With r2SCAN meta-GGA, we obtain for Au5Zn (P-62m, hexagonal) a lattice constant a of 4.981 Å, a lattice constant c of 4.755 Å, a density of 17.07 g/cm³ and a mean distance to the nearest neighbour of 2.848 Å.
Calculations on SnSiAs2 (I-42d) with r2SCAN meta-GGA yield a lattice constant a of 6.797 Å, a lattice constant c of 8.428 Å, a density of 5.060 g/cm³ and a mean distance to the nearest neighbour of 2.504 Å.
With r2SCAN meta-GGA, we obtain for B4PAsSb2 (Pmm2, orthorhombic) a lattice constant a of 3.501 Å, a lattice constant b of 3.504 Å, a lattice constant c of 9.970 Å, a density of 5.332 g/cm³ and a mean distance to the nearest neighbour of 2.124 Å.
With r2SCAN meta-GGA, we obtain for Rb2MnBr4 (Fmmm, orthorhombic) (+2% uniaxial strain along [001]) a lattice constant a of 7.501 Å, a lattice constant b of 7.504 Å, a lattice constant c of 17.33 Å, a density of 3.714 g/cm³, a mean distance to the nearest neighbour of 2.914 Å and a shortest distance from Br to its first shell of neighbours of 2.653 Å.
Calculations on C4H10Cl2N10Zn (C2/c, monoclinic) with HSE06+D3 yield a lattice constant a of 13.43 Å, a lattice constant b of 9.722 Å, a lattice constant c of 10.95 Å, a density of 1.865 g/cm³, a mean distance to the nearest neighbour of 1.248 Å and a β of the conventional cell of 123.5 °. When it is measured, a = 13.358, b = 9.694, c = 10.999 Å (single crystal, 120 K, single-crystal X-ray diffraction, on the paper's own axes).
Calculations on K3MgZn2As3O12 (C2, monoclinic) with DFT (PBEsol) yield a lattice constant a of 17.66 Å, a lattice constant b of 7.763 Å, a lattice constant c of 5.587 Å, a density of 3.150 g/cm³, a mean distance to the nearest neighbour of 1.880 Å and a β of the conventional cell of 108.4 °.
With r2SCAN+D3(BJ), we obtain for FeF4 (I-42m, tetragonal) (remark: doubtful: two programs disagree under rVV10) a lattice constant a of 4.806 Å.
Calculations on HfTi5Sn4 (P4/m, tetragonal) (-0.75% biaxial strain in the (001) plane) with r2SCAN meta-GGA yield a lattice constant a of 7.342 Å, a lattice constant c of 3.646 Å, a density of 7.541 g/cm³, a mean distance to the nearest neighbour of 2.766 Å, a shortest distance from Sn to its first shell of neighbours of 2.747 Å and a longest distance from Sn to its first shell of neighbours of 2.896 Å.